Calculated properties

cubic BaZrO3 (space group Pm-3m), +1.5% biaxial strain in the (001) plane by AM05 => atomic volume 15 Å^3/atom [measured: unstrained BaZrO3 (Pm-3m): volume = 14.73 Å³/atom (diffraction)]